DFT results

Compound	Symmetry	System	Theory	Remark	Result	experimental value
ordered Hf0.5Ti0.5W2	F-43m	+3% [001]/[110] shear strain	PET-OMat-S (machine-learned potential)	-	elastic strain energy 5.348 meV/atom; shear stress 3.140 GPa	-
LiH	Fm-3m	+0.8% uniaxial strain along [111]	PBEsol+D3(BJ)	without LO-TO splitting	highest-frequency Γ mode without LO–TO splitting 694 cm⁻¹	unstrained LiH (Fm-3m): highest zone-centre phonon = 592 cm⁻¹ (zone-centre TO phonon)
BiOCl	-	sheet	HSE06@PBE	-	E_vac − E_VBM 8.0 eV	-
MnP-type FeAs	Pnma	(010) in-plane biaxial strain of +1.2%	r2SCAN	-	maximum atom-resolved spin moment 1.946 μB	unstrained FeAs (MnP type, Pnma): ordered moment = 0.51 μB (for Fe, double-helix order)